With GGA-PBEsol, we obtain for HfVO₄ (space group R3̄m) (at the lattice parameters of HfSnO₄) a computed band gap of 0.00 eV.
With PET-OMAD-S (machine-learned potential), we obtain for Pb₃SnSe₄ (space group P4/mmm) a volume of 27.9 A^3/atom.
With PBE+D3(BJ), we obtain for rock-salt ZnO (space group Fm3̄m) ((001) biaxial strain, ε = -1.6%) an electron effective mass of 0.18 m₀. Experiment gives unstrained ZnO (P63mc) an electron mass of 0.28 m_e (density-of-states).
Calculations on ordered ZrS₀.₅Se₁.₅ (space group P3̄m1) (P3̄m1 ordered phase, 25% dissimilar pairs) with rev-vdW-DF2 yield a calculated density of 5.083 g/cm^3, an avg. NN distance rNN of 2.652 Å, a cell parameter a of 3.741 Å and a unit-cell edge length c of 24.33 Å.
With GGA-PBE, we obtain for LaTiAl₂O₆ (space group P4/mmm) a volume of 10.3 A^3/atom.
With GGA-PBEsol, we obtain for a nanosheet of ordered WS₁.₅Se₀.₅ (remark: doubtful) an electron effective mass of 0.39 m₀.
Calculations on CdHgPBr (space group Pmm2) with GGA-PBEsol yield a volume of 29.1 A^3/atom.
With HSE, we obtain for Cs2MnTe2 (space group Ibam) (-1.5% uniaxial strain along [010]) a net magnetization of 1.00 μB/atom.
With HSEsol, we obtain for Ta₂O₅ (space group Pmm2) a computed minimum direct energy gap of 4.050 eV. In experiments on Ta2O5 (Amm2), the band gap is 4.0 eV (powder, diffuse reflectance).
Calculations on ordered BeI₁.₂₅Br₀.₇₅ (space group P1) with PBE+D3(BJ) yield a computed band gap of 4.23 eV.
Calculations on ordered BeZn₀.₅Cd₀.₅O₂ (space group Pm) (ε_[100] = -1.5%, uniaxial) with HSE06@PBE yield a computed band gap of 2.97 eV.
Calculations on a sheet of PtTe2 with HSE yield an electron affinity of 3.91 eV.